First-principles data

## fluorite CdF2 [Fm-3m], on the lattice of HgF2
PET-OMAD-S (machine-learned potential) results
shear modulus (Hill average): 16.20 GPa
Young's modulus (Hill average): 45.16 GPa
elastic constant C11: 134.8 GPa
elastic constant C12: 39.01 GPa
elastic constant C44: 6.20 GPa
Poisson's ratio (Hill average): 0.394
observed: unstrained CdF2 (Fm-3m): shear modulus = 33 GPa, C12 = 66.7 GPa; unstrained CdF2 (fluorite, Fm-3m): C11 = 184 GPa (single crystal, 295 K), C44 = 21.7 GPa (single crystal, 300 K, ultrasonic), Poisson's ratio = 0.358 (295 K, Hill average of single-crystal constants, ultrasonic pulse)

## akimotoite (MgSiO3) [R-3, rhombohedral]
PET-OMAD-S (machine-learned potential) results
shear modulus (Hill average): 124.7 GPa
Young's modulus (Hill average): 308.9 GPa
elastic constant C11: 427.2 GPa
elastic constant C12: 142.1 GPa
elastic constant C13: 76.76 GPa
elastic constant C33: 346.5 GPa
observed: shear modulus = 132 GPa (akimotoite), C11 = 457 GPa (single crystal, Brillouin spectroscopy at room conditions), C12 = 153 GPa (single crystal, Brillouin spectroscopy at room conditions), C13 = 70 GPa (ilmenite, single crystal), C33 = 382 GPa (ilmenite, single crystal); MgSiO3 (phase not stated): Young's modulus = 90 GPa (ceramic)

## low cristobalite (SiO2), external pressure of 3 GPa
DFT (PBEsol) results
shear modulus (Hill average): 38.59 GPa
Young's modulus (Hill average): 76.67 GPa
elastic constant C11: 67.28 GPa
elastic constant C12: 12.41 GPa
elastic constant C13: 4.12 GPa
observed: SiO2 (P41212) at ambient pressure: C11 = 59.4 GPa (single crystal, Brillouin scattering), C13 = -4.4 GPa (single crystal, Brillouin scattering); SiO2 (P43212) at ambient pressure: C12 = 3.8 GPa (Brillouin scattering); SiO2 (low cristobalite, P41212) at ambient pressure: Young's modulus = 65 GPa (296 K); SiO2 (α-cristobalite, P41212) at ambient pressure: shear modulus = 39.1 GPa (298 K, isotropic average)

## cubic CsCaBr3
DFT (PBEsol) results
shear modulus (Hill average): 11.92 GPa
Young's modulus (Hill average): 30.36 GPa
elastic constant C11: 50.13 GPa
elastic constant C12: 8.47 GPa
elastic constant C44: 8.06 GPa

## HgZnSSe [P3m1, trigonal]
Stillinger-Weber (force field) results
shear modulus (Hill average): 25.43 GPa
Young's modulus (Hill average): 67.87 GPa
elastic constant C11: 98.91 GPa
elastic constant C12: 52.61 GPa
elastic constant C13: 49.22 GPa
elastic constant C33: 116.7 GPa

## LuCu2Si2 [I4/mmm, tetragonal]
PET-OMAD-S (machine-learned potential) results
shear modulus (Hill average): 58.69 GPa
Young's modulus (Hill average): 151.1 GPa
elastic constant C11: 187.6 GPa
elastic constant C12: 61.09 GPa
elastic constant C13: 94.74 GPa
elastic constant C33: 197.2 GPa

## ZnTe [F-43m], at 4.5 GPa
PET-OMAD-S (machine-learned potential) results
shear modulus (Hill average): 22.88 GPa
Young's modulus (Hill average): 61.92 GPa
elastic constant C11: 88.36 GPa
elastic constant C12: 61.11 GPa
elastic constant C44: 32.38 GPa
Poisson's ratio (Hill average): 0.353
observed: ZnTe (F-43m) at ambient pressure: shear modulus = 23 GPa (polycrystal, 298 K), Young's modulus = 61.1 GPa, C11 = 71.3 GPa (300 K), C12 = 40.7 GPa (300 K), Poisson's ratio = 0.3 (isotropic average of measured elastic constants); ZnTe (cubic, F-43m) at ambient pressure: C44 = 30.8 GPa

## RuCuTi2 [P4/mmm, tetragonal]
PET-OMAD-S (machine-learned potential) results
shear modulus (Hill average): 65.32 GPa
Young's modulus (Hill average): 172.6 GPa
elastic constant C11: 267.2 GPa
elastic constant C12: 111.5 GPa
elastic constant C13: 126.9 GPa
elastic constant C33: 192.8 GPa

## A15 V3Sb [Pm-3n]
PET-OMAD-S (machine-learned potential) results
shear modulus (Hill average): 84.64 GPa
Young's modulus (Hill average): 219.1 GPa
elastic constant C11: 317.2 GPa
elastic constant C12: 107.3 GPa
elastic constant C44: 73.28 GPa
Poisson's ratio (Hill average): 0.294

## altaite (PbTe)
DFT (PBEsol) results
shear modulus (Hill average): 27.27 GPa
Young's modulus (Hill average): 68.04 GPa
elastic constant C11: 126.0 GPa
elastic constant C12: 4.30 GPa
elastic constant C44: 14.85 GPa
observed: shear modulus = 22 GPa (cubic, polycrystal, 293 K), Young's modulus = 58 GPa, C11 = 107.95 GPa (single crystal, 303.2 K), C12 = 7.7 GPa (altaite, 298 K), C44 = 13.43 GPa (altaite, 298 K)

## antifluorite K2PtCl6 [Fm-3m]
PET-MAD-S 1.6 (machine-learned potential) results
shear modulus (Hill average): 8.50 GPa
Young's modulus (Hill average): 21.67 GPa
elastic constant C11: 25.44 GPa
elastic constant C12: 11.30 GPa
elastic constant C44: 9.62 GPa
Poisson's ratio (Hill average): 0.275

## NaCl-type AgI
DFT (PBEsol) results
shear modulus (Hill average): 13.98 GPa
Young's modulus (Hill average): 38.16 GPa
elastic constant C11: 73.90 GPa
elastic constant C12: 33.51 GPa
elastic constant C44: 10.89 GPa
observed: AgI (β, P63mc): shear modulus = 4.4 GPa, Young's modulus = 12 GPa

## antifluorite K2S
PET-OMAD-S (machine-learned potential) results
shear modulus (Hill average): 10.64 GPa
Young's modulus (Hill average): 26.96 GPa
elastic constant C11: 35.65 GPa
elastic constant C12: 11.15 GPa
elastic constant C44: 9.68 GPa
Poisson's ratio (Hill average): 0.267

## ScInN2 [R3m, rhombohedral], +1.5% uniaxial strain parallel to [11-20]
DFT (PBEsol) results
shear modulus (Hill average): 45.96 GPa
Young's modulus (Hill average): 124.2 GPa
energy relative to the unstrained cell: 1.343 meV/atom
uniaxial stress, positive in tension: 2.017 GPa
Poisson's ratio (Hill average): 0.351

## TiNbCAs [P4/mmm, tetragonal]
MACE-MPA-0 (machine-learned potential) results
shear modulus (Hill average): 93.26 GPa
Young's modulus (Hill average): 241.4 GPa
elastic constant C11: 315.4 GPa
elastic constant C12: 208.9 GPa
elastic constant C13: 74.53 GPa
elastic constant C33: 416.3 GPa

## HfSTe [F-43m]
PET-OMAD-S (machine-learned potential) results
shear modulus (Hill average): 15.83 GPa
Young's modulus (Hill average): 41.54 GPa
elastic constant C11: 52.98 GPa
elastic constant C12: 28.70 GPa
elastic constant C44: 18.91 GPa
Poisson's ratio (Hill average): 0.312

## Tl2Bi2TeSe3 [Cm, monoclinic]
PET-OMAD-S (machine-learned potential) results
shear modulus (Hill average): 17.72 GPa
Young's modulus (Hill average): 45.57 GPa
highest zone-centre vibration of the computed cell: 136.0 cm⁻¹
energy of mixing from TlBiSe2 and TlBiTe2 in the R-3m structure: 4.512 meV/atom
Poisson's ratio (Hill average): 0.286
longitudinal speed of sound in a polycrystal: 2.671 km/s

## InBSb2 [P-4m2]
DFT-LDA results
shear modulus (Hill average): 30.22 GPa
Young's modulus (Hill average): 78.97 GPa
elastic constant C11: 102.3 GPa
elastic constant C12: 42.46 GPa
elastic constant C13: 52.15 GPa
elastic constant C33: 117.6 GPa

## MgZnO2 [P4/mmm, tetragonal], shear strain of +3% between the [001] and [100] directions
DFT (PBEsol) results
shear modulus (Hill average): 95.86 GPa
Young's modulus (Hill average): 242.9 GPa
energy relative to the unstrained cell: 2.986 meV/atom
shear stress: 3.340 GPa
Poisson's ratio (Hill average): 0.267

## K7NaS4 [P-43m]
DFT (PBEsol) results
shear modulus (Hill average): 9.45 GPa
Young's modulus (Hill average): 24.64 GPa
highest zone-centre vibration of the computed cell: 195.9 cm⁻¹
energy of mixing from Na2S and K2S in the Fm-3m structure: 17.55 meV/atom
Poisson's ratio (Hill average): 0.304
longitudinal speed of sound in a polycrystal: 4.257 km/s

## half-Heusler YNiSb
DFT (PBEsol) results
shear modulus (Hill average): 62.04 GPa
Young's modulus (Hill average): 154.5 GPa
elastic constant C11: 207.4 GPa
elastic constant C12: 47.62 GPa
elastic constant C44: 52.33 GPa

## B3PN2 [Imm2, orthorhombic]
GFN1-xTB (tight binding) results
shear modulus (Hill average): 230.3 GPa
Young's modulus (Hill average): 538.7 GPa
highest zone-centre vibration of the computed cell: 982.1 cm⁻¹
energy of mixing from BP and BN in the F-43m structure: 392.5 meV/atom
Poisson's ratio (Hill average): 0.170
Vickers hardness (empirical estimate): 34.77 GPa

## Cu [Fm-3m]
PET-OMAD-S (machine-learned potential) results
shear modulus (Hill average): 51.65 GPa
Young's modulus (Hill average): 139.2 GPa
elastic constant C11: 185.3 GPa
elastic constant C12: 135.5 GPa
elastic constant C44: 83.77 GPa
Poisson's ratio (Hill average): 0.347
observed: shear modulus = 47 GPa (298 K), Young's modulus = 120 GPa (fcc), C11 = 169.1 GPa (295 K, reviewed average of published adiabatic measurements), C12 = 123 GPa (fcc, single crystal, 298 K), C44 = 75.39 GPa (single crystal, 300 K), Poisson's ratio = 0.34 (isotropic)

## H2CdO2 [P-3m1, trigonal]
PBE+D3(BJ) results
shear modulus (Hill average): 23.69 GPa
Young's modulus (Hill average): 61.21 GPa
elastic constant C11: 110.9 GPa
elastic constant C12: 54.01 GPa
elastic constant C13: 23.78 GPa